First-principles data

Cs10Fe2O3Se5 (No. 164) by r2SCAN+rVV10 => cell volume per atom 38 Å3/atom
CuCdO2 (Pmma) by r2SCAN => cell volume per atom 12 Å3/atom
Rh2CoSn (No. 139) by r2SCAN => cell volume per atom 15 Å3/atom
Cu3(AsO4)2 (No. 2) by r2SCAN => cell volume per atom 12 Å3/atom [experimental value: Cu3(AsO4)2 (P21/c): volume = 11.85 Å³/atom (diffraction)]
LiVF6 (No. 12) by r2SCAN => cell volume per atom 13 Å3/atom
Y12Co5Cu2 (No. 44) by r2SCAN => cell volume per atom 24 Å3/atom
CdAs2O6 (No. 162) by r2SCAN => cell volume per atom 11 Å3/atom [experimental value: volume = 10.91 Å³/atom (293 K, diffraction)]
CuNiCl3 (No. 63) by PBE => cell volume per atom 27 Å3/atom
Ta3WC2As2 (P3m1) by r2SCAN => cell volume per atom 14 Å3/atom
K2AuSb (No. 63) by r2SCAN+rVV10 => cell volume per atom 33 Å3/atom
Ti2VC2 (No. 8) by r2SCAN => cell volume per atom 11 Å3/atom
BaCo2O4 (No. 12) by r2SCAN+U => cell volume per atom 15 Å3/atom